BiScS2 (C2/c, monoclinic) by r2SCAN+rVV10 → volume per atom 24.4 Å3/atom
InP0.378As0.622 (F-43m), random alloy by r2SCAN+rVV10 → volume per atom 27.1 Å3/atom
VS3 (P21/m) by r2SCAN+rVV10 → volume per atom 17.1 Å3/atom
GaxV1−xN (x = 0.75) (P63mc, hexagonal), chemically disordered alloy by r²SCAN → volume per atom 11.6 Å3/atom
Ba2CuF6 (Cmce, orthorhombic) by r²SCAN → volume per atom 15.2 Å3/atom [experiment: volume = 15.09 Å³/atom (diffraction)]
Nb1−xAux (x = 0.25) (Im-3m, cubic), chemically disordered alloy by r²SCAN → volume per atom 17.8 Å3/atom
Sr5Mo2N7 (P-1) by r²SCAN → volume per atom 17.8 Å3/atom [experiment: volume = 17.53 Å³/atom (diffraction)]
Y5Si2.25Sn0.75 (P63/mcm, hexagonal), chemically disordered alloy by r²SCAN → volume per atom 25.7 Å3/atom
MnIr0.5Ga0.5 (P4/mmm), random alloy by r²SCAN → volume per atom 14.3 Å3/atom
ordered GeSe0.25S0.75 (P-1, triclinic) by r2SCAN+rVV10 → volume per atom 21.8 Å3/atom
Gd2Sn2O7 (Fd-3m, cubic) by r²SCAN → volume per atom 13.1 Å3/atom
Mg3FeCl8 (C2/m) by r2SCAN+U+rVV10 → volume per atom 22.0 Å3/atom
CaRu2As2 (I4/mmm, tetragonal) by r²SCAN → volume per atom 18.1 Å3/atom
Sr(O1−xNx)2 (x = 0.75) (I4/mmm, tetragonal), chemically disordered alloy by r²SCAN → volume per atom 15.2 Å3/atom
MnRuSe2 (P-4m2) by r2SCAN+rVV10 → volume per atom 20.4 Å3/atom
Ir2O5 (C2/c, monoclinic) by r²SCAN → volume per atom 10.6 Å3/atom
Sr2V0.25Mn0.75O4 (I4/mmm, tetragonal), chemically disordered alloy by r2SCAN+U → volume per atom 13.1 Å3/atom
Na2H4TeO6 (C2/c, monoclinic) by r2SCAN+rVV10 → volume per atom 10.1 Å3/atom
InGaGeF6 (P3m1, trigonal) by r2SCAN+rVV10 → volume per atom 16.3 Å3/atom
oxyapatite (Ca10O(PO4)6) by r²SCAN → volume per atom 12.9 Å3/atom
CaNi4O8 (R-3m) by r2SCAN+U → volume per atom 11.9 Å3/atom
HfxMn1−xB2 (x = 0.75) (P6/mmm, hexagonal), chemically disordered alloy by r²SCAN → volume per atom 9.6 Å3/atom
In2V0.5Ti0.5O5 (Pnma, orthorhombic), chemically disordered alloy by r2SCAN+U → volume per atom 11.8 Å3/atom
BeS1−xSex (x = 0.631) (F-43m, cubic), chemically disordered alloy by r²SCAN → volume per atom 16.1 Å3/atom